Simulation summary

crystal  symmetry  case  method  remark  result  lab value
ordered Hf₂.₅Zr₀.₅C₂N  P3m1, #156  -  DFT (r2SCAN)  -  unit-cell edge length a 3.265 Å; cell length c 16.00 Å  -
In2PSb  I-42d  -  hybrid DFT (HSE06)  -  unit-cell edge length a 6.229 Å; cell length c 12.36 Å; theoretical density 5.295 g cm⁻³; mean nearest-neighbour (NN) spacing 2.636 Å; shortest interatomic distance d_min 2.576 Å  -
Sc4Ge2O  I4/mmm  In substituting for Ge, 1 in 10  DFT (r2SCAN)  -  unit-cell edge length a 4.161 Å; cell length c 14.82 Å; doped-site bond distance d_avg, averaged over the 9 nearest neighbours 3.021 Å; change in cell volume per atom 1.270 %  -
MgHg₂S₃  Imm2, #44  -  hybrid DFT (HSE06)  -  unit-cell edge length a 4.142 Å; b 12.36 Å; cell length c 5.808 Å; theoretical density 5.825 g cm⁻³; mean nearest-neighbour (NN) spacing 2.490 Å; shortest interatomic distance d_min 2.453 Å  -
alpha-PbO2-type GeO2  Pbcn  B substituting for Ge, 1 in 8  DFT (r2SCAN)  -  unit-cell edge length a 4.286 Å; b 5.366 Å; cell length c 4.729 Å; doped-site bond distance d_avg, averaged over the 6 nearest neighbours 1.873 Å; change in cell volume per atom -0.730 %  -
Ba₃Au₂Zn₂P₄  P3̄m1, #164  -  DFT (r2SCAN)  -  unit-cell edge length a 4.322 Å; cell length c 16.56 Å  -
Ru2Co3Ni5  P3m1  Ir substituting for Co (site 2 of 3), 8.33% Ir  DFT (PBEsol)  -  unit-cell edge length a 2.545 Å; cell length c 20.10 Å; doped-site bond distance d_avg, averaged over the 12 nearest neighbours 2.536 Å; change in cell volume per atom 0.914 %  -
TiPtS3Se  P3m1  -  r2SCAN+D3(BJ)  -  unit-cell edge length a 3.523 Å; cell length c 11.09 Å  -
ZrOsAs  P31m, #157  -  DFT (r2SCAN)  -  unit-cell edge length a 6.573 Å; cell length c 3.977 Å  -
orthorhombic CuGeO₃  -  H_O defect (3-fold site), 1 out of 18  r2SCAN+D3(BJ)  not the ground state  unit-cell edge length a 8.277 Å; b 2.943 Å; cell length c 4.801 Å; doped-site bond distance d_avg, averaged over the 3 nearest neighbours 1.937 Å; change in cell volume per atom -0.342 %  -
ordered Ga₀.₄Al₀.₆P  R3m, #160  Si_Ga defect (site 1 of 2), dopant: Si, 16.7%  DFT (r2SCAN)  -  unit-cell edge length a 3.855 Å; cell length c 47.08 Å; doped-site bond distance d_avg, averaged over the 4 nearest neighbours 2.278 Å; change in cell volume per atom -0.712 %  -
rock-salt CdS  -  Gd_Cd defect, 1 out of 16  DFT (PBEsol)  -  unit-cell edge length a 5.424 Å; doped-site bond distance d_avg, averaged over the 6 nearest neighbours 2.742 Å; change in cell volume per atom 1.482 %  -
Mg₂Pd₅Al  Pbam, #55  -  DFT (r2SCAN)  -  unit-cell edge length a 5.442 Å; b 10.62 Å; cell length c 4.124 Å  -
RuAl2  I4/mmm  Sb substituting for Al, 1 in 32  DFT (r2SCAN)  -  unit-cell edge length a 3.144 Å; cell length c 8.434 Å; doped-site bond distance d_avg, averaged over the 14 nearest neighbours 2.860 Å; change in cell volume per atom 1.255 %  -
La₂Cu₃ZnSn₄  P4̄m2, #115  -  DFT (r2SCAN)  -  unit-cell edge length a 4.474 Å; cell length c 10.91 Å; theoretical density 7.673 g cm⁻³; mean nearest-neighbour (NN) spacing 2.761 Å; average distance from Zn to its 4 nearest neighbors 2.673 Å  -
Sc₅As₄Se  C2/m, #12  Bi_As defect (site 2 of 2), 1 out of 12  DFT (r2SCAN)  -  unit-cell edge length a 6.744 Å; b 19.48 Å; cell length c 3.896 Å; doped-site bond distance d_avg, averaged over the 6 nearest neighbours 2.873 Å; change in cell volume per atom 2.042 %  -
MgCd₄Zn₂Te₇  Imm2, #44  Al_Zn defect (site 1 of 2), 1 out of 4  DFT (r2SCAN)  -  unit-cell edge length a 4.566 Å; b 4.571 Å; cell length c 44.89 Å; doped-site bond distance d_avg, averaged over the 4 nearest neighbours 2.701 Å; change in cell volume per atom 1.273 %  -
LiLaC₂O₆  C2/c, #15  -  hybrid DFT (HSE06)  -  unit-cell edge length a 10.17 Å; b 7.873 Å; cell length c 6.922 Å  -
calcite-type TiBO3  R-3c  -  DFT (r2SCAN)  -  unit-cell edge length a 4.672 Å; cell length c 14.84 Å  a = 4.672, c = 14.949 Å (diffraction)
chalcopyrite CuInSe2  I-42d  Sb substituting for Se, 1 in 16  DFT (r2SCAN)  -  unit-cell edge length a 5.809 Å; cell length c 11.79 Å; doped-site bond distance d_avg, averaged over the 4 nearest neighbours 2.633 Å; change in cell volume per atom 1.222 %  -
Mg₂Ga₂S₂Se₃  -  atomically thin sheet  DFT (r2SCAN)  -  unit-cell edge length a 3.834 Å; thickness d from the bottommost to the topmost atom 12.38 Å  -
Zn₂SnSi₂O₈  C2/m, #12  -  DFT (r2SCAN)  -  unit-cell edge length a 12.65 Å; b 2.998 Å; cell length c 9.731 Å  -
KMo2O2Cl7  C2/c  -  hybrid DFT (HSE06)  -  unit-cell edge length a 11.36 Å; b 11.97 Å; cell length c 10.64 Å; lattice parameter β (conventional cell) 108.1 °  -
Mg2Rh5GaB2  P4/mbm  -  DFT (r2SCAN)  -  unit-cell edge length a 9.337 Å; cell length c 2.909 Å  -